Computed values

revPBE+D3(BJ) run on Ba2AgSb (#225), +2.25% shear strain between [110] and [001] (remark: doubtful: the k-points may have missed a band edge, or a crossing of bands) finished: calculated band gap = 0.26 eV
PBEsol run on Pb3GeSe4, two-dimensional crystal (remark: doubtful) finished: EA = 2.91 eV
r2SCAN run on LiZnNiF6 (P-31c) finished: largest on-site spin moment = 1.040 μB
CHGNet 0.3.0 (machine-learned potential) run on cinnabar-type CdTe, +3% biaxial strain in the (10-10) plane, other dimensions held finished: E_strained − E_unstrained = 16.43 meV/atom, ⟨σ∥⟩ (tension positive) = 2.483 GPa
SCAN run on Al3GaSb2As2 (#35) finished: hole conductivity effective mass (directional harmonic mean) = 0.188 m₀
PBEsol run on ordered W0.5Mo0.5S2, two-dimensional crystal (remark: without LO-TO splitting) finished: highest-frequency Γ mode without LO–TO splitting = 460 cm-1
LDA run on NbN (Fm-3m) finished: density of states N(E) averaged over approximately EF ± 0.2 eV = 0.426 states/eV per atom, average electron speed at the Fermi level = 9.121 10⁵ m/s
MEAM (force field) run on CSi3 (#160), +2.4% biaxial strain in the (0001) plane finished: average volume per atom = 15.8 Å³ per atom
SCAN run on Ti4IrAg3 (P4/mmm) (remark: doubtful: it includes the strain energy of another functional's geometry) finished: formation energy from the elements = -0.21 eV atom⁻¹
PBE run on Hf2Si2PBr (P4mm) finished: compression modulus = 80 GPa
PBE run on Zr4S5Te2Se, two-dimensional crystal (remark: doubtful) finished: work function = 5.08 eV
PBE0@PBE run on ordered Mg0.5Zn0.5O (#166), -4.5% biaxial strain in the (0001) plane, other dimensions held finished: calculated lowest direct bandgap = 6.264 eV [lab value: Mg0.5Zn0.5O (alloy, P63mc): band gap = 4.5 eV (film)]
SevenNet-0 (machine-learned potential) run on LuAg2NiO4 (#12) (remark: without LO-TO splitting) finished: highest-frequency Γ mode without LO–TO splitting = 605 cm-1
PET-OMat-S (machine-learned potential) run on cubic double perovskite Ba2BiTaO6, +0.5% biaxial strain in the (110) plane finished: average volume per atom = 16.5 Å³ per atom
PBE run on PbSrHf2O6 (#38) (remark: without LO-TO splitting) finished: highest-frequency Γ mode without LO–TO splitting = 738 cm-1
PBE run on ordered Sn0.125Si0.375Ge0.5 (#156) finished: cell length a = 4.057 angstrom, c lattice constant = 26.80 angstrom, mass density = 4.290 g cm⁻³, avg. NN distance rNN = 2.464 angstrom, minimum first-shell distance around Sn = 2.579 angstrom, maximum first-shell bond length around tin = 2.676 angstrom
MACE-MPA-0 (machine-learned potential) run on MgSiAs2 (Pna21) finished: average volume per atom = 24.3 Å³ per atom
PBE+U run on La2MnHfO6 (#123), at 1.5 GPa finished: net magnetization = 0.46 μB/atom
PBEsol run on TiSiTe, two-dimensional crystal, on the lattice of ZrSiTe finished: density of states N(E) averaged over approximately EF ± 0.2 eV = 0.407 states/eV per atom
rSCAN run on rhombohedral Bi (R-3m), -0.5% biaxial strain in the (0001) plane finished: average volume per atom = 36.7 Å³ per atom [lab value: unstrained Bi (R-3m): volume = 35.38 Å³/atom (diffraction)]
MACE-MPA-0 (machine-learned potential) run on Ga4AlSb5 (I-4) finished: average volume per atom = 29.8 Å³ per atom
r2SCAN run on defect chalcopyrite CdGa2S4 (I-4) finished: CBM effective mass = 0.23 m₀ [lab value: electron mass = 0.19 m_e (single crystal, in the basal plane, 10 K, analysis of measured exciton spectra)]
rev-vdW-DF2 run on ordered In0.5Ga0.5Se (#130) finished: total-energy difference E − E_Cm = -4.98 meV/atom
PBEsol run on In2AlAs2Sb (#156), -2.4% biaxial strain in the (0001) plane finished: min. optical phonon freq. at Γ (imag. as negative) = 31.20 cm-1